Ga<sub>2</sub>Te<sub>5</sub> (digallium pentatelluride) [Cmc2<sub>1</sub>], +0.8% uniaxial strain along [100] / HSE06+D3 / calculated E<sub>gap</sub> 1.26 eV [observed: Ga2Te5 (I4/m): smallest direct gap 1.36 eV (film, optical absorption corrected for scattering)]
Cs2PbF2Br4 [I4/mmm] / DFT-PBEsol (remark: doubtful) / hole eff. mass (directional harmonic avg.) 0.995 mₑ
MgTiCl<sub>6</sub> [P-3] / mBEEF (remark: doubtful: it includes the strain energy of another functional's geometry) / energy relative to the R-3 ordering -30.20 meV/atom
YScGaN<sub>3</sub> [Imm2] / r2SCAN+rVV10 / electron band mass 0.38 mₑ
PbZn<sub>2</sub>SnTe<sub>4</sub> [Pmmm] / DFT-HSE06 / calculated E<sub>gap</sub> 0.00 eV
Al<sub>2</sub>BN<sub>2</sub>P [P3m1] / DFT-r2SCAN / volume 11.2 Å³/atom
chalcopyrite silver aluminum sulfide [I-42d] / HSE12 / volume 21.3 Å³/atom [observed: volume 20.80 Å³/atom (diffraction)]
PtCuZn<sub>4</sub> [C2/m] / rev-vdW-DF2 / DOS within ~0.2 eV of E<sub>F</sub> 0.301 states/eV per atom
Ag2SbGaTe4 [C2] / PET-OMat-S (machine-learned potential) (remark: without LO-TO splitting) / top zone-centre optical mode 174 cm^-1
Pt<sub>7</sub>Pd [Fm-3m], at 12 GPa / OFR2 / DOS within ~0.2 eV of E<sub>F</sub> 1.735 states/eV per atom
Rb<sub>2</sub>MoWCl<sub>12</sub> [R-3m], +3% biaxial strain in the (0001) plane / DFT-PBEsol / volume 28.7 Å³/atom
CsRbOsO4 [I-4], I-4 order with 100% unlike pairs / DFT-HSE06 / a-axis lattice constant 6.751 angstrom / c-axis lattice parameter 8.553 angstrom / volumetric mass density 4.026 g/cm³ / nearest-neighbor distance averaged over all atoms 2.109 angstrom
Pt4NiCu5 [P4/mmm], +1% biaxial strain in the (001) plane / DFT-PBEsol / volume 12.8 Å³/atom
YTiGe [I4/mmm] / DFT-r2SCAN / E<sub>form</sub> -0.83 eV per atom
Co<sub>2</sub>AlSn<sub>2</sub> [P-3m1], -1% biaxial strain in the (10-10) plane / DFT-PBEsol / DOS within ~0.2 eV of E<sub>F</sub> 0.345 states/eV per atom / elastic strain energy 2.551 meV/atom / mean biaxial stress (tension positive) -2.599 GPa
PbSnZnSe<sub>3</sub> [I4mm], at 3 GPa / DFT-PBEsol (remark: doubtful: the average over energy may be far from the value at the Fermi level itself, and can even change the other way) / DOS within ~0.2 eV of E<sub>F</sub> 0.147 states/eV per atom
Sc<sub>2</sub>Se<sub>2</sub>Te [Immm], -0.5% biaxial strain in the (001) plane / DFT-HSE06 / volume 26.8 Å³/atom
LiLaNiSi [F-43m] / B3LYP / calculated E<sub>gap</sub> 1.16 eV
Li<sub>5</sub>PTe [P4/mmm] / DFT-PBEsol / hole eff. mass (directional harmonic avg.) 0.462 mₑ / Hill-averaged shear modulus G<sub>H</sub> 29.77 GPa / VRH Young's modulus 69.83 GPa / elastic tensor component C<sub>11</sub> 88.95 GPa / elastic tensor component C<sub>12</sub> -6.19 GPa
In<sub>4</sub>Al<sub>2</sub>N<sub>3</sub>As<sub>3</sub> [P3m1] / MACE-MPA-0 (machine-learned potential) / elastic tensor component C<sub>44</sub> 29.55 GPa / Poisson's ratio ν<sub>H</sub> in the Hill approximation 0.354 / Vickers hardness (empirical model) 4.060 GPa / longitudinal acoustic velocity (polycrystalline average) 4.691 km/s / aggregate shear-wave velocity V<sub>S</sub> 2.230 km/s / Debye temperature Θ<sub>D</sub> from the average sound velocity 275.3 K
Rh<sub>2</sub>BiAsS<sub>2</sub> [P2<sub>1</sub>] / DFT-PBEsol / hole eff. mass (directional harmonic avg.) 0.360 mₑ / Hill-averaged shear modulus G<sub>H</sub> 77.17 GPa / VRH Young's modulus 196.1 GPa / Poisson's ratio ν<sub>H</sub> in the Hill approximation 0.271 / longitudinal acoustic velocity (polycrystalline average) 5.304 km/s
Ti<sub>2</sub>RhCu<sub>3</sub>Al<sub>2</sub> [P3m1] / DFT-PBEsol / E<sub>form</sub> -0.40 eV per atom
Ga<sub>5</sub>As<sub>2</sub>P<sub>3</sub> [I-4m2] / DFT-PBEsol / hole eff. mass (directional harmonic avg.) 0.171 mₑ
Ga<sub>3</sub>PAsSb [P3m1], +2% uniaxial strain along [0001] / DFT-r2SCAN / elastic strain energy 3.834 meV/atom / tension-positive uniaxial stress 2.618 GPa